First-principles data

In₂S₃ [R3̄m]
functional: HSE06
calculated least direct gap: 1.86 eV
observed: In2S3 (β, I41/amd): smallest direct gap 2.03 eV (300 K, optical)

GdScO2 [R-3m]
functional: HSE06
calculated least direct gap: 0.84 eV

chalcopyrite MgSiAs2 [I-42d]
functional: r2SCAN
calculated least direct gap: 1.50 eV
observed: band gap 1.83 eV

AgInSnS4 [Imma]
functional: HSE06
calculated least direct gap: 1.62 eV
calculated band gap with spin-orbit coupling: 1.49 eV

InSb
functional: r²SCANh
calculated least direct gap: 0.47 eV
density: 5.64 g/cm³
energy above competing phases: -268 meV/atom
observed: band gap 0.17 eV (ZnS type, 298 K), density 5770 kg/m³ (cubic -43m)

Bi₃In₄S₁₀ [P1̄]
functional: HSE06
calculated least direct gap: 1.91 eV
calculated band gap with spin-orbit coupling: 1.28 eV

O₄Rb₂U [I4/mmm]
functional: HSE06
calculated least direct gap: 3.96 eV

Tb3NS3 [Pnma]
functional: HSE06
remark: 4f levels left out
calculated least direct gap: 2.26 eV
calculated band gap with spin-orbit coupling: 2.23 eV

Ba₂F₈Nb [Pnma]
functional: HSE06
calculated least direct gap: 3.49 eV
calculated band gap with spin-orbit coupling: 3.42 eV

Cd₃O₂S [Cc]
functional: HSE06
calculated least direct gap: 1.15 eV
calculated band gap with spin-orbit coupling: 1.15 eV
density: 5.90 g/cm³
energy above competing phases: 52 meV/atom

As₂BaCdO₇ [P1̄]
functional: HSE06
calculated least direct gap: 4.76 eV

Dy₂MgO₆Ti [P2₁/c]
functional: HSE06
remark: 4f levels left out
calculated least direct gap: 5.14 eV

Bi₂CaO₆ [P3̄1m]
functional: HSE06
calculated least direct gap: 2.83 eV
calculated band gap with spin-orbit coupling: 2.67 eV

Cu₂MgSSe₃Si [Cm]
functional: HSE06
calculated least direct gap: 2.22 eV
density: 4.36 g/cm³
energy above competing phases: 7 meV/atom

Br₉Cs₂KSb₂ [P3̄m1]
functional: HSE06
calculated least direct gap: 2.37 eV

AsO₃Sc [R3m]
functional: HSE06
calculated least direct gap: 5.83 eV
calculated band gap with spin-orbit coupling: 5.68 eV
density: 3.83 g/cm³
energy above competing phases: 28 meV/atom

O₅Sc₂Ti [Cmc2₁]
functional: r²SCAN+U
calculated least direct gap: 3.88 eV

Cl₆O₄Pr₃Ta [P6₃/m]
functional: HSE06
remark: 4f levels left out
calculated least direct gap: 5.17 eV

Mg₄O₁₆Ti₅Zr [P1], spin-unpolarized
functional: r²SCANh
calculated least direct gap: 4.41 eV
density: 3.91 g/cm³

CaMgP₂Sr [Cmc2₁]
functional: HSE06
calculated least direct gap: 2.09 eV

Au₂In₂Se₃Te [C2]
functional: HSE06
calculated least direct gap: 1.44 eV
calculated band gap with spin-orbit coupling: 1.23 eV

BrH₂Nd [R3̄m]
functional: HSE06
remark: 4f levels left out
calculated least direct gap: 2.70 eV
calculated band gap with spin-orbit coupling: 2.48 eV

F₆Hg₂Ni₂O [Fd3̄m]
functional: HSE06
calculated least direct gap: 2.14 eV
calculated band gap with spin-orbit coupling: 2.09 eV

barite-type BaBeF₄
functional: HSE06
calculated least direct gap: 10.07 eV